Computed values

Ga3Pd2Ca (space group P6/mmm, No. 191), Y_Ca center, 1 in 6 by BEEF-vdW => density of states within about 0.4 eV of the Fermi level 0.432 states/eV per atom
Pt4Cd4SiGe3 (space group Pm, No. 6) by r²SCAN => mean distance from Si to its 4 nearest neighbours 2.469 Å, mean distance from Ge to its 4 nearest neighbours 2.593 Å
NiCr4V5 (space group P4/mmm, No. 123), (110)-oriented surface, 4.1 Å film by HSEsol => work function 4.72 eV
Sn2AgMgSr (space group I-4m2, No. 119), (100)-oriented surface, 6.9 Å film by r2SCAN+D3(BJ) => density of states within about 0.2 eV of the Fermi level 0.430 states/eV per atom
Ca2SnTe3 (space group Immm), (100) surface, 8.9 Å film by PBEsol => electron affinity 3.06 eV
CsTlTe (space group P3m1), (11-20) surface, 9.9 Å film by HISS+SOC => electron affinity 1.96 eV
SnZrHfSe6 (space group R3, No. 146), 2D form, 1 layer by r2SCAN+D3(BJ) => ionization energy 6.16 eV
Mo2VB2 (space group P4/mbm, No. 127), (101)-oriented surface, 9.6 Å film by HSE06 => theoretical band gap 0.00 eV
PtCaGeSi2 (space group I4mm, No. 107), Zn_Ge center, 1 in 9 by r2SCAN+SOC (remark: doubtful: it includes the strain energy of another functional's geometry) => substitution energy 0.34 eV
ZnCdMg2Se4 (space group I-42m, No. 121), As_Se center, 1 in 16 by HSE06 (remark: doubtful) => theoretical widest gap near the Fermi level 1.622 eV, net spin moment of the cell 1 μB, largest spin moment on one atom 0.356 μB
tellurium tetrabromide (TeBr4) (space group C2/c, No. 15) by HSE06+D3(BJ) => theoretical widest gap near the Fermi level 2.955 eV, theoretical gap between filled and empty levels 2.955 eV
zinc-blende InP (space group F-43m), (110) surface, 6.2 Å film by PBEsol => electron affinity 4.67 eV; vs experimental value: electron affinity 4.4 eV ((110) face, derived from the photoelectric threshold)
mercury polonide (HgPo) (space group P3121, No. 152), Cd_Hg center, 8.33% Cd by HSE06 => theoretical widest gap near the Fermi level 0.583 eV, theoretical gap between filled and empty levels 0.583 eV
MoCrB2 (space group Amm2, No. 38) by r²SCAN => volume 9.3 Å³ per atom
GaRh3Y2Ge4 (space group P-4m2, No. 115), Cd_Ga center, 1 in 4 by r²SCAN => lattice constant a 4.174 Å, lattice constant c 10.32 Å, mean distance from the doped site to its 4 nearest neighbours 2.650 Å, change in volume per atom 0.817 %
In3BiSe (space group P21/m) by PBEsol => bulk modulus 25 GPa